Calculated properties

O3-NaTiO2 (space group R-3m) was studied in DFT (PBEsol), where its minimum optical phonon frequency ω_min at the Γ point (imaginary modes negative) equals 192.7 1/cm. PbSnAs2 (space group R3m) was studied in PBE+D3(BJ) (remark: doubtful: the gap is so narrow that the bands may be crossed or inverted), where its calculated direct band gap equals 0.281 eV. Within DFT (PBEsol), hexagonal BaFe2Se4 (space group P6_322, no. 182) is found to have a net magnetization of 0.0 μB per atom. Within GLLB-SC, trigonal ordered ZnTe0.5Se0.5 (space group P3m1, no. 156) is found to have an electron effective mass of 0.11 m₀. ScTiInC (space group P-6m2) was studied in DFT (PBE), where its volume per atom equals 17 Å³/atom. Within DFT (LDA), orthorhombic ZrNb2CN2 (space group Immm, no. 71) is found to have a volume per atom of 11 Å³/atom. Within LAK, double perovskite strontium magnesium tungstate (space group I4/m, no. 87) (under 10 GPa pressure) is found to have a volume per atom of 12 Å³/atom. Within SevenNet-0 (machine-learned potential), tetragonal TiNb3Ru4 (space group P4/mmm, no. 123) is found to have a ΔHf of -0.4 eV per atom. Within DFT (LDA), hexagonal CdSiN2 (space group P-6m2, no. 187) is found to have a ΔHf of 0.6 eV per atom. Within DFT (PBE), monoclinic AgCd2FeTe4 (space group Cm, no. 8) (ε_biax = +1% in the (001) plane) is found to have a unit cell dimension a of 15.21 angstrom, a b-axis length of 4.562 angstrom, a cell parameter along the c axis of 7.772 angstrom, a ρ of 5.623 g cm⁻³, an average nearest-neighbour interatomic distance of 2.709 angstrom and a minimum first-shell coordination distance d_min of Te of 2.574 angstrom. Within SevenNet-0 (machine-learned potential), rhombohedral ordered Ta0.8Nb0.2C (space group R-3m, no. 166) (ε_biax = +1% in the (0001) plane) is found to have a volume per atom of 11 Å³/atom. Within DFT (LDA), orthorhombic ordered W0.5Mo0.5 (space group Amm2, no. 38) (uniaxial strain ∥ [010]: +0.75%) is found to have a calculated band gap of 0.0 eV. rock-salt NaF (space group Fm-3m) (-1% uniaxial strain along [110]) was studied in MACE-MPA-0 (machine-learned potential), where its volume per atom equals 13 Å³/atom. When unstrained NaF (Fm-3m) is measured, the volume is 12.44 Å³/atom (303 K, diffraction). PtAg (space group P63/mmc) was studied in EAM (force field), where its volume per atom equals 15 Å³/atom. Within PET-OMat-S+D3(BJ) (machine-learned potential), rhombohedral ordered Ge1.5Si1.5N4 (space group R-3m, no. 166) is found to have an elastic tensor component C44 of 184.4 GPa, a νH of 0.190, a theoretical Vickers hardness (Hv, empirical model) of 31.35 GPa, a polycrystalline longitudinal sound velocity of 10.02 km/s, a transverse sound velocity vt of the polycrystalline aggregate of 6.197 km/s and an elastic-constant Debye temperature TD of 975.1 K. Within rSCAN, TiPtSi4 (space group Amm2) (remark: doubtful: it includes the strain energy of another functional's geometry) is found to have a ΔHf of -0.1 eV per atom. monoclinic Sc4In3YN8 (space group Pm, no. 6) was studied in DFT (LDA) (remark: doubtful: it includes the strain energy of another functional's geometry), where its ΔHf equals -1.4 eV per atom. MgCd2S3 (space group Cmc21) was studied in DFT (PBEsol), where its minimum optical phonon frequency ω_min at the Γ point (imaginary modes negative) equals 39.61 1/cm, its average high-frequency dielectric constant equals 5.362 and its directionally averaged long-wavelength refractive index equals 2.316. fluorite-type tin(IV) oxide was studied in DFT (PBEsol), where its ΔHf equals -1.6 eV per atom. In the lab, SnO2 (tetragonal, P42/mnm) shows a formation enthalpy of -577.63 kJ/mol, or -1.9956 eV/atom (298 K). Within revPBE, Fe2RuNiB2 (space group Fmm2) is found to have a N(E) within ~0.2 eV of EF of 0.792 states/eV per atom, a DOS spin polarization near EF of -29.24 % and a max. atomic spin moment ms of 2.125 Bohr magnetons. tetragonal TiSiO4 (titanium orthosilicate) (space group I-4, no. 82) was studied in DFT (PBE), where its volume per atom equals 21 Å³/atom. Within DFT (PBEsol), ZnP2O6 (space group Cc) (+2% uniaxial strain along [100], other dimensions held) is found to have a hole effective mass mh* harmonically averaged over directions of 5.186 m₀, a strain-induced change in total energy of 0.991 meV per atom and a uniaxial tensile stress (negative in compression) of 1.625 GPa. tetragonal BaCuGaP2 (space group I-4m2, no. 119) (uniaxial strain ∥ [100]: +1%) was studied in DFT (PBEsol) (remark: doubtful), where its N(E) within ~0.2 eV of EF equals 0.118 states/eV per atom and its uniaxial tensile stress (negative in compression) equals 1.146 GPa. Within GW (G₀W₀@PBE), GaAl2Sb3 (space group P3m1) (-2.4% uniaxial strain along [0001]) is found to have a calculated direct band gap of 0.583 eV. Within PET-OMAD-S (machine-learned potential), cubic Zr2CuSe4 (space group Fd-3m, no. 227) (ε_biax = -0.5% in the (110) plane) is found to have a strain-induced change in total energy of 0.283 meV per atom and a half-trace of the in-plane stress tensor (compression negative) of -0.447 GPa. Within SCAN, trigonal ordered In0.75Ga0.25Se0.5S0.5 (space group P3m1, no. 156) (ε_biax = +1.5% in the (0001) plane) (remark: doubtful: it includes the strain energy of another functional's geometry) is found to have a strain-induced change in total energy of 3.651 meV per atom. Ni2AuAg (space group Pmm2) was studied in DFT (PBEsol), where its ΔHf equals 0.2 eV per atom. Within DFT (PBEsol), tetragonal HgPbTe2 (space group P4/mmm, no. 123) is found to have a bulk modulus B0 of 48 GPa. tetragonal Fe2Ge3 (space group P-4c2, no. 116) was studied in MACE-MPA-0 (machine-learned potential), where its volume per atom equals 14 Å³/atom. Within DFT (PBE), Al4Ga4P5As3 (space group Cm) is found to have a ρ of 3.639 g cm⁻³, an average nearest-neighbour interatomic distance of 2.404 angstrom, a unit cell dimension a of 13.70 angstrom, a b-axis length of 7.910 angstrom, a cell parameter along the c axis of 6.846 angstrom and a conventional unit cell angle β of 109.4 degrees. Within DFT (PBEsol), hexagonal Hf2Zr3In (space group P-6m2, no. 187) is found to have a N(E) within ~0.2 eV of EF of 0.876 states/eV per atom. Within GW (G₀W₀@PBE), monoclinic BaS2 (barium disulfide) (space group C2/c, no. 15) is found to have a calculated band gap of 3.2 eV. Experimentally, BaS2 (C2/c) has a band gap of 2.72 eV (nanostructure, diffuse reflectance).